crystal, symmetry, case, method, remark, result, measured
YInSc₄Al₄N₁₀, P-1, -, GGA-PBE, -, volume per atom 11 Å³/atom, -
Li3LaCSe, P3m1, "(11-20) surface, 8.1 Å film", AM05, doubtful: it includes the strain energy of another functional's geometry, surface energy per unit area 0.6 J m⁻², -
CaMg₂Sb₂, P-3m1, -, HSE06@PBE, -, calculated energy band gap 1.4 eV, -
ordered Hf₀.₅Ti₀.₅Si, P2₁/m, -, GGA-PBE, -, a-axis lattice constant 5.149 Å; unit cell dimension b 3.720 Å; lattice parameter c 6.758 Å; crystal density 7.250 g/cm³; mean nearest-neighbour (NN) spacing 2.541 Å; angle β between the conventional lattice vectors a and c 90.96 deg, -
sodium nitrite, Imm2, "(010) slab, thickness t = 8.1 Å", r2SCAN meta-GGA, -, surface energy per unit area 0.5 J m⁻², -
Ti3WAl8, Amm2, "Zr substituting for Ti (site 2 of 3), 1 in 9", GGA-PBEsol, -, a-axis lattice constant 7.908 Å; unit cell dimension b 3.904 Å; lattice parameter c 12.07 Å; average bond length at the dopant site (12 nearest neighbors) 2.855 Å; atomic volume change ΔΩ/Ω0 1.263 %, -
ordered Hf₀.₄Zr₀.₂Ti₀.₄N, C2/m, "Hf_Ti⁰ center, 30 atoms per supercell", r2SCAN meta-GGA, -, average outward breathing displacement of the defect's nearest neighbours 0.012 Å; largest displacement of a host atom 0.061 Å, -
KNbS₂, P6₃/mmc, -, HSE06@PBE, -, calculated energy band gap 1.3 eV, -
Li2AuP, P-3m1, "neutral Au vacancy, under +1.2% of biaxial strain in the (0001) plane (on the ordered crystal's own axes), 72-atom cell", TPSS, -, D(E) averaged from about 0.4 eV below to about 0.4 eV above EF 0.086 states/eV per atom, -
TiNb2AlC2, P3m1, "neutral Nb vacancy (site 1 of 4), 48-atom cell", vdW-DF-cx, -, D(E) averaged from about 0.4 eV below to about 0.4 eV above EF 0.355 states/eV per atom, -
Fe₃Pt₂Pd₃Ni₄, P2/m, -, GGA-PBEsol, -, a-axis lattice constant 5.255 Å; unit cell dimension b 3.668 Å; lattice parameter c 8.292 Å, -
InAl₂P₃, P3m1, "two-dimensional (2D) nanosheet, N = 2 layers", rVV10, -, D(E) averaged from about 0.2 eV below to about 0.2 eV above EF 0.475 states/eV per atom, -
SiSSe, P3m1, "two-dimensional (2D) nanosheet, 1L nanosheet", HSE03, doubtful, CBM depth below vacuum 4.8 eV, -
rock-salt ZnO, Fm-3m, -, GGA-PBE, -, modulus of rigidity (Hill average) 61.55 GPa; E_Hill 164.3 GPa; elastic stiffness coefficient c11 219.6 GPa; elastic stiffness coefficient c12 138.5 GPa; elastic stiffness coefficient c44 81.42 GPa; ν_VRH 0.335, "ZnO (P63mc): shear modulus = 45.5 GPa (298 K, isotropic average from single-crystal elastic constants), Young's modulus = 120 GPa (303 K); ZnO (hexagonal, P63mc): Poisson's ratio = 0.358 (293 K, polycrystal average from single-crystal data)"
ordered Bi₄Te₀.₅Se₂.₅, P2/m, -, PBE+D3(BJ), -, Bi₄Te₃–Bi₄Se₃ mixing energy (R-3m endmembers as reference) 11.42 meV atom⁻¹, -
InAlO₃, R3c, "(11-20) slab, thickness t = 7.7 Å", PBE+D3, -, ionization potential (IP) 6.7 eV, -
cubic sodium monosulfide, -, "(110) slab, thickness t = 7.0 Å", HSE06@PBE, -, calculated minimum direct band gap 3.075 eV, -
niobium(IV) sulfide, P6₃/mmc, "Sᵢ⁰ center, S-rich environment, 24 atoms per supercell", DFT-LDA, doubtful: it includes the strain energy of another functional's geometry, formation energy 1.0 eV, -
MgZn₅O₆, P31m, "Vac_Zn⁰ center (site 1 of 2), 36 atoms per supercell", GGA-PBE, -, average outward breathing displacement of the defect's nearest neighbours 0.222 Å; largest displacement of a host atom 0.244 Å, -
Ag, Fm-3m, "(110) surface, 5.7 Å film", SCC-DFTB (tight binding), -, D(E) averaged from about 0.2 eV below to about 0.2 eV above EF 0.271 states/eV per atom, -
Sn2PbSeTe2, P3m1, "(11-20) surface, 4.4 Å film", RPBE, -, CBM depth below vacuum 3.4 eV, -
zinc monoselenide, -, -, rev-vdW-DF2, -, ω_max(Γ) of the simulation cell 198.9 cm^-1, -
tetragonal strontium hafnium oxide, -, -, HSE06@PBE, -, calculated energy band gap 5.9 eV, "SrHfO3 (cubic perovskite, Pm-3m): band gap = 6.1 eV"
marcasite-type ruthenium diarsenide, -, "(010) slab, thickness t = 15.4 Å", GGA-PBE, -, CBM depth below vacuum 4.8 eV, -
Pd2GeSi, P21/m, "Zn substituting for Si, 12.5% Zn", GGA-PBEsol, -, a-axis lattice constant 5.700 Å; unit cell dimension b 3.409 Å; lattice parameter c 6.252 Å; average bond length at the dopant site (8 nearest neighbors) 2.635 Å; atomic volume change ΔΩ/Ω0 -0.040 %, -
ordered Cd₀.₅Zn₀.₅Te, R3m, "(11-20) slab, thickness t = 9.0 Å", revPBE, -, calculated minimum direct band gap 1.654 eV, -
CdHgSTe, R3m, "(11-20) surface, 4.4 Å film", DFT-LDA, doubtful: it includes the strain energy of another functional's geometry, surface energy per unit area 0.3 J m⁻², -
trirutile-type lithium hexafluorotitanate, -, "(001) slab, thickness t = 8.9 Å", DFT-LDA, -, ionization potential (IP) 8.3 eV, -
Na₃BiO₄, P2/c, "Vac_O⁰ center (4-fold site), 32 atoms per supercell", HSE06+D3(BJ), doubtful, calculated widest band gap in the vicinity of the Fermi level 1.501 eV, "undoped Na3BiO4 (monoclinic, P2/c): band gap = 2.61 eV (powder)"
InAl₂N₃, P3m1, -, HSE06@PBE, -, calculated widest band gap in the vicinity of the Fermi level 1.637 eV; calculated ε(lowest unoccupied) − ε(highest occupied) 1.637 eV, -
L10 FePt, P4/mmm, -, GGA-PBEsol, -, volume per atom 13 Å³/atom, volume = 13.80 Å³/atom (diffraction)
NaCl-type silver monoiodide, -, "(110) slab, thickness t = 10.6 Å", DFT-LDA, doubtful: it includes the strain energy of another functional's geometry, surface energy per unit area 0.5 J m⁻², -